Compound, Space group, Functional, Result, experiment
NbN, Fm-3m, PBE, density of states within about 0.2 eV of the Fermi energy 0.499 states/eV per atom; Voigt–Reuss–Hill shear modulus 131.6 GPa; Young's modulus E in the Hill approximation 345.3 GPa; c11 645.1 GPa; c12 136.6 GPa; c44 81.88 GPa, "shear modulus = 165 GPa (Voigt average of elastic constants measured by neutron scattering), Young's modulus = 360 GPa (cubic, 298 K), C11 = 608 GPa (295 K, neutron scattering), C12 = 134 GPa (295 K, neutron scattering), C44 = 117 GPa (295 K, neutron scattering)"
RhPb2, I4/mcm, LDA, density of states within about 0.2 eV of the Fermi energy 0.526 states/eV per atom, -
In3Al2As4Bi, R3m, rSCAN, density of states within about 0.2 eV of the Fermi energy 0.075 states/eV per atom, -
ordered Ga0.5Al0.5Ru, #225, r2SCAN, density of states within about 0.2 eV of the Fermi energy 0.794 states/eV per atom; mean Fermi velocity ⟨vF⟩ 5.228 10⁵ m/s; Voigt–Reuss–Hill shear modulus 112.8 GPa; Young's modulus E in the Hill approximation 290.0 GPa; c11 341.0 GPa; c12 166.8 GPa, -